Computed values

As measured, BiOBr (layered BiOBr, P4/nmm) has a refractive index of 2.2 (nanostructure, at 1550 nm, in the basal plane, spectral ellipsometry). At the r2SCAN shifted to the HSE06 gap+SOC level, tetragonal BiOBr shows a refractive index extrapolated to infinite wavelength of 2.52, a high-frequency relative permittivity of 6.37, a n at 589 nm of 2.69, a static electronic birefringence of 0.243, a double refraction for 589 nm light of 0.293 and an Abbe value of 11.
At the r2SCAN+rVV10 level, C13H15O4P (P2_1) shows a first-neighbor distance r(H–O) of 0.99 angstrom, a first-neighbor distance r(C–H) of 1.08 angstrom, a shortest C–C distance of 1.37 angstrom, a first-neighbor distance r(C–O) of 1.37 angstrom and a first-neighbor distance r(P–O) of 1.49 angstrom.
At the DFT-r2SCAN level, Ba3MgIn2 (P4/mmm) shows a modulus of the indium nuclear quadrupole coupling e²Qq/h of 38.3 MHz and a highest nuclear quadrupole resonance frequency of indium of 6.39 MHz.
According to DFT-HSE06, C13H9ClCu2N4 (P-1) has a calculated smallest valence-to-conduction band separation at the same k-point of 2.79 eV and a calculated SOC-corrected band gap of 2.74 eV.
At the r2SCAN+rVV10 level, K2SrSnTe4 (I-42m) shows a modulus of the strontium nuclear quadrupole coupling e²Qq/h of 35.0 MHz, a highest nuclear quadrupole resonance frequency of strontium of 5.84 MHz, a V_zz at the Sn nucleus of -0.20 ×10²¹ V/m², an asymmetry parameter of the electric field gradient at Sn of 0.00, a V_zz at the Te nucleus of 53.9 ×10²¹ V/m² and an asymmetry parameter of the electric field gradient at Te of 0.16.
According to r2SCAN+rVV10, C15H9BrCl2O (P-1) has an elastic constant C11 of 20.8 GPa, an elastic constant C12 of 9.2 GPa, an elastic constant C13 of 6.9 GPa, an elastic constant C22 of 16.2 GPa, an elastic constant C23 of 10.1 GPa and an elastic constant C33 of 39.7 GPa.
At the DFT-r2SCAN level, Sc2Ir5P2 (P4/mmm) (remark: metallic, and in good metals electrons carry most of the heat) shows an electronic part of the thermal conductivity at room temperature derived from the electrical resistivity via the W–F law of 30 W/mK, a Pugh's ratio B/G of 1.85, a longitudinal wave speed c_L of 5.43 km s⁻¹, a transverse sound velocity of 3.04 km s⁻¹, a Debye-averaged speed of sound of 3.38 km s⁻¹, a T_Debye of 408 K and a minimum lattice thermal conductivity of 1.1 W/mK.
At the DFT-r2SCAN level, GdOsB2 (Pnma) shows a N(E_F) with SOC of 0.34 per eV per atom.
At the r2SCAN+U level, CrVO4-type VPO4 (Cmcm) shows a Bader volume averaged over V sites of 8.1 Å3, a Bader volume averaged over P sites of 2.8 Å3 and a Bader volume averaged over O sites of 13.4 Å3.
At the DFT-r2SCAN level, Sr3P2O2S6 (P-3m1) shows a band gap pressure coefficient of -69.6 meV/GPa, a calculated volumetric deformation potential of the energy gap of 2.62 eV, a calculated a_V (lowest direct gap) of 2.62 eV and a bulk modulus of elasticity of 37.7 GPa.
At the r2SCAN+U+rVV10 level, MnZrCl6 (R-3) shows an antiferromagnetic ordering temperature of 4.0 K, a magnetic ordering temperature in the mean-field approximation of 5.3 K, a Weiss temperature θ_W of -12 K and a bandwidth of the spin-wave dispersion of 0.88 meV.
At the r2SCAN+rVV10 level, C36H16N4O2 (P-1) shows a Pugh's ratio B/G of 2.76, a longitudinal wave speed c_L of 3.66 km s⁻¹, a transverse sound velocity of 1.81 km s⁻¹, a Debye-averaged speed of sound of 2.03 km s⁻¹, a T_Debye of 287 K and a minimum lattice thermal conductivity of 0.92 W/mK.
At the r2SCAN+U level, Ba2PuNbO6 (C2/m) shows a first-neighbor distance r(Nb–O) of 2.00 angstrom, a first-neighbor distance r(Pu–O) of 2.32 angstrom and a first-neighbor distance r(Ba–O) of 2.73 angstrom.
According to DFT-r2SCAN, Ti3Nb3Sb2 (Pmm2) (remark: metallic, and in good metals electrons carry most of the heat) has a Pugh's ratio B/G of 3.56, a longitudinal wave speed c_L of 5.14 km s⁻¹, a transverse sound velocity of 2.32 km s⁻¹, a Debye-averaged speed of sound of 2.62 km s⁻¹, a T_Debye of 297 K and a minimum lattice thermal conductivity of 0.79 W/mK.
According to DFT-r2SCAN, Ti3Ir2CuGa2Al (Amm2) has an elastic constant C11 of 273 GPa, an elastic constant C12 of 111 GPa, an elastic constant C13 of 123 GPa, an elastic constant C22 of 318 GPa, an elastic constant C23 of 123 GPa and an elastic constant C33 of 304 GPa.
According to r2SCAN+rVV10 shifted to the HSE06 gap, C10H17Cl3CuN4O (P-1) has a direct-transition absorption onset at α = 1 × 10⁴ cm⁻¹ of 3.21 eV, a calculated energy difference ΔE (absorption onset minus band gap) of 0.03 eV, a direct-transition absorption onset at α = 10 × 10⁴ cm⁻¹ of 3.21 eV, a coefficient of direct absorption for 589 nm light of 0.00 per μm and a maximum theoretical PV efficiency for a 0.5-micrometer-thick absorber (direct absorption only) of 1.4 %.